(010) As2GaIn2P surface (Imm2), 6.2 Å thick layer; PBEsol; ionization potential 4.88 eV
Sb4AsTe4Br, neutral Te vacancy (site 2 of 4) in a sheet, 20-atom cell; PBE (remark: doubtful); ionization potential 5.09 eV
TlI, (110) film, about 15 Å thick, with Rb for the outermost Tl; WC; ionization potential 4.70 eV
Cd2SnO4, (010) film, about 10 Å thick; HSE06@PBE; ionization potential 7.13 eV
(100) Al3PSb2 surface (Cmc2_1), 12.5 Å thick layer; SCAN; ionization potential 5.37 eV
β-Si3N4 (P63/m), (0001) surface, 4.4 Å film; PBE+D3(BJ); ionization potential 5.80 eV
CdI2-type H2O2Zn, isolated sheet, 4L; r2SCAN+D3(BJ); ionization potential 3.95 eV
(0001) ilmenite lithium metaniobate surface, 4.6 Å thick layer; LDA; ionization potential 6.94 eV
(010) ordered Sn0.5Ge0.5Te surface (Cm), 4.3 Å thick layer; LAK; ionization potential 4.27 eV
HfTe2 (hafnium(IV) telluride), isolated sheet; HSE06; ionization potential 4.97 eV
CdZnPF (P-6m2), (11-20) surface, 4.0 Å film; revPBE; ionization potential 5.47 eV
(010) ordered Ga0.75Al0.25As surface (Cm), 10.2 Å thick layer; PBE; ionization potential 5.19 eV
(10-10) Ce2O6Zr surface (P-3m1), 13.2 Å thick layer; PBEsol; ionization potential 5.50 eV
(10-10) ordered CuGa0.5Al0.5O2 surface (P-3m1), 12.6 Å thick layer; PBEsol; ionization potential 5.03 eV
(10-10) 4H-zinc monosulfide surface, 6.7 Å thick layer; HSEsol; ionization potential 6.66 eV; vs observed: ZnS (phase not stated): ionisation energy 7.5 eV (photothreshold)
MoSSe, sheet; HSE06 (remark: doubtful); ionization potential 5.75 eV
ZrSiC2 (P3m1), (11-20) surface, 8.2 Å film; PBE (remark: doubtful: the cells may differ in a second way, such as a distortion that only some of them made, so their differences needn't come from the stated change); ionization potential 3.53 eV
matlockite-type FISr, isolated sheet, 1 ML; HSE06; ionization potential 7.43 eV
Ba2YTaO6 (barium yttrium tantalate) (Fm-3m), (110) facet, 11.9 Å thick layer; PBEsol; ionization potential 5.27 eV
(11-20) AlGaO3 surface (R3c), 7.4 Å thick layer; PBE+D3; ionization potential 7.01 eV
SSeW (R3m), isolated sheet, 1 ML; HSE06@PBE (remark: doubtful); ionization potential 5.20 eV
AlN (aluminium nitride) (Fm-3m), (110) facet, 10.0 Å thick layer; LDA; ionization potential 4.77 eV; vs observed: AlN (P63mc): ionisation energy 9.5 eV (air-exposed epitaxial film, unchanged after sputter and anneal, synchrotron ARUPS)
(11-20) AlGaMgO4 surface (R3m), 4.7 Å thick layer; PBEsol; ionization potential 6.50 eV
Ge2SbScSe5, isolated sheet; rSCAN (remark: doubtful); ionization potential 4.91 eV
(11-20) hexagonal cadmium monosulfide surface, 8.4 Å thick layer; PBE+D4; ionization potential 6.13 eV; vs observed: CdS (P63mc): ionisation energy 7.26 eV (photoemission)
CdI2-type platinum(IV) selenide, isolated sheet, 1 ML; LDA+SOC; ionization potential 5.69 eV
(110) N2ScY surface (P4/mmm), 7.0 Å thick layer; LDA; ionization potential 3.52 eV
orthorhombic germanium(II) selenide, isolated sheet, 3L; HSE06@PBE; ionization potential 5.02 eV; vs observed: GeSe (orthorhombic layered, Pnma): ionisation energy 5.48 eV (XPS)
hexagonal La2O2S (P-3m1), (10-11) surface, 6.2 Å film; PBEsol+D3(BJ); ionization potential 4.83 eV
(110) CGeSi2 surface (I-42d), 3.5 Å thick layer; r2SCAN; ionization potential 5.14 eV
(11-20) Al3As2P surface (P3m1), 8.0 Å thick layer; SCAN; ionization potential 5.75 eV
(11-20) C4PdPtRb4 surface (P-3m1), 5.3 Å thick layer; revPBE; ionization potential 0.76 eV